When monoclinic UCd₂O₅ in C2/c, #15 ((001) biaxial strain, ε∥ = +3%, ε⊥ = 0) is calculated with HSE, the computed smallest valence-to-conduction band gap at the same k-point is 3.891 eV and the direction-averaged hole mass mh (harmonic mean) is 2.466 m_0.

When monoclinic C₇H₈N₄S in P2₁, #4 (1 GPa) is calculated with LDA, the computed smallest valence-to-conduction band gap at the same k-point is 2.618 eV.

We ran LDA+SOC on trigonal HfMo₂S₈ in P-3m1, #164 and found that its computed smallest valence-to-conduction band gap at the same k-point is 0.625 eV.

When La3CuHfS7 in P63 is calculated with M05-2X, the computed smallest valence-to-conduction band gap at the same k-point is 5.219 eV.

When HgS in P3m1 is calculated with HSE, the computed smallest valence-to-conduction band gap at the same k-point is 0.398 eV. Experiment gives HgS (α (cinnabar, hexagonal), P3121) a band gap of 2.0 eV.

When rhombohedral LaCuSO in R3m, #160 is calculated with SOGGA11-X, the computed smallest valence-to-conduction band gap at the same k-point is 5.748 eV. In the lab, LaCuSO (ZrCuSiAs type, P4/nmm) shows a band gap of 3.1 eV (direct).

We ran HSE on CaTa2O6 in P4/mmm (on the lattice of SrTa2O6) and found that its computed smallest valence-to-conduction band gap at the same k-point is 4.192 eV, its G_VRH is 102.6 GPa, its E_VRH is 264.0 GPa, its elastic stiffness constant C11 is 439.2 GPa, its elastic stiffness constant C12 is 58.99 GPa and its elastic stiffness constant C13 is 106.8 GPa.

When LiCdSeH in R-3m is calculated with PBEsol0, the computed smallest valence-to-conduction band gap at the same k-point is 3.436 eV.

When baddeleyite TiO₂ is calculated with mBEEF, the computed smallest valence-to-conduction band gap at the same k-point is 2.901 eV. In the lab, TiO2 (anatase, I41/amd) shows a smallest direct gap of 3.5 eV.

We ran HSE on rhombohedral ordered CdSe₀.₈Te₀.₂ in R3m, #160 ((11-20)-plane biaxial strain: -0.5%) and found that its computed smallest valence-to-conduction band gap at the same k-point is 0.896 eV, its total energy per atom referenced to zero strain is 0.471 meV/atom and its half-trace of the in-plane stress tensor (compression negative) is -0.387 GPa. Measurements on CdSe0.8Te0.2 (alloy, P63mc) find a band gap of 1.56 eV (film, optical absorption).

When monoclinic ordered PbS₀.₂Se₀.₈ in C2/m, #12 is calculated with HSE, the computed smallest valence-to-conduction band gap at the same k-point is 0.812 eV.

We ran TASK on PbZn3Se2Te2 in Pmm2 (on the lattice of CdZn3Se2Te2) and found that its computed smallest valence-to-conduction band gap at the same k-point is 2.437 eV.

When NaSrRhF6 in P312 (+0.8% biaxial strain in the (0001) plane) is calculated with HSE, the computed smallest valence-to-conduction band gap at the same k-point is 4.679 eV, the total energy per atom referenced to zero strain is 0.281 meV/atom and the half-trace of the in-plane stress tensor (compression negative) is 0.537 GPa.

We ran HSE on LiNbO3-type ZnTiO₃ in R3c, #161 (strained +0.75% in shear between [0001] and [1-100]) and found that its computed smallest valence-to-conduction band gap at the same k-point is 4.633 eV, its total energy per atom referenced to zero strain is 0.119 meV/atom and its τ is 0.518 GPa. When unstrained ZnTiO3 (R-3) is measured, the band gap is 3.1 eV.

We ran HSE06@PBE on orthorhombic Sr₂Sn in Pnma, #62 and found that its computed smallest valence-to-conduction band gap at the same k-point is 0.629 eV.

When CO₂-III in Cmce, #64 (2 GPa) is calculated with HISS, the computed smallest valence-to-conduction band gap at the same k-point is 10.22 eV and the direction-averaged hole mass mh (harmonic mean) is 2.302 m_0.

We ran r²SCAN on rhombohedral SrNiBr₆ in R-3, #148 and found that its computed smallest valence-to-conduction band gap at the same k-point is 0.603 eV.

We ran TPSSh on ZnO and found that its computed smallest valence-to-conduction band gap at the same k-point is 1.720 eV. As measured, it has a band gap of 3.3 eV (298 K).

We ran evGW@r2SCAN on CsKTi2O12I2 in C2 and found that its computed smallest valence-to-conduction band gap at the same k-point is 5.661 eV.

When trigonal LaGaN₂ in P3₁21, #152 (under uniaxial strain of -3.6% in the [0001] direction, other dimensions fixed) is calculated with PBEsol+D3, the computed smallest valence-to-conduction band gap at the same k-point is 2.922 eV.

When Ba2YInAg2S2Se4 in C2/m (+0.75% uniaxial strain along [100]) is calculated with HSE, the computed smallest valence-to-conduction band gap at the same k-point is 1.400 eV, the direction-averaged hole mass mh (harmonic mean) is 0.475 m_0, the total energy per atom referenced to zero strain is 0.254 meV/atom and the tension-positive uniaxial stress is 0.417 GPa.

We ran r2SCAN-L on H2HgF4 in C2/m and found that its computed smallest valence-to-conduction band gap at the same k-point is 3.470 eV.

We ran WC on pyrite-type PtN₂ ((001)-plane biaxial strain: +0.8%) and found that its computed smallest valence-to-conduction band gap at the same k-point is 1.719 eV.

We ran HSE on tetragonal Sr₃Pb₅O₈ in I4mm, #107 (at the lattice parameters of Ba₃Pb₅O₈) and found that its computed smallest valence-to-conduction band gap at the same k-point is 2.923 eV, its direction-averaged hole mass mh (harmonic mean) is 2.179 m_0 and its median optical transition energy is 6.032 eV.

When tetragonal TaO₂ in I4₁/a, #88 (strained +3% in shear between [110] and [001]) is calculated with HSE, the computed smallest valence-to-conduction band gap at the same k-point is 1.549 eV, the total energy per atom referenced to zero strain is 3.449 meV/atom and the τ is 3.159 GPa. As measured, TaO2 (P42/mnm) has a band gap of 0.3 eV (film, spectroscopic ellipsometry).

We ran MN15 on BaLaS2F in P4/nmm and found that its computed smallest valence-to-conduction band gap at the same k-point is 2.678 eV.

When tetragonal Sr₂CaPBi in P4/mmm, #123 (3 GPa) is calculated with HSEsol, the computed smallest valence-to-conduction band gap at the same k-point is 0.398 eV.

We ran HSE12s on orthorhombic Ba₂WO₅ in Pnma, #62 ((001)-plane biaxial strain: +1.5%) and found that its computed smallest valence-to-conduction band gap at the same k-point is 4.520 eV. Measurements on unstrained Ba2WO5 (Pnma) find a band gap of 3.9 eV (powder, UV-vis diffuse reflectance).

We ran HSE06+D3(BJ) on monoclinic Bi₂TeSe₂ in C2/m, #12 and found that its computed smallest valence-to-conduction band gap at the same k-point is 0.754 eV. Experimentally, Bi2TeSe2 (alloy, R-3m) has a band gap of 0.25 eV (ARPES at 10-80 K).

We ran LDA on C2HgN2O2 in Cmce (at 1.5 GPa) and found that its computed smallest valence-to-conduction band gap at the same k-point is 3.765 eV. Experiment gives C2HgN2O2 (Cmce) at ambient pressure an optical gap of 4.4 eV (optical measurement).

We ran HSEsol on rhombohedral Mg₂LuTaO₆ in R3, #146 and found that its computed smallest valence-to-conduction band gap at the same k-point is 6.079 eV.

We ran WC on monoclinic Bi₂Te₃O₁₀ in C2/c, #15 and found that its computed smallest valence-to-conduction band gap at the same k-point is 2.656 eV.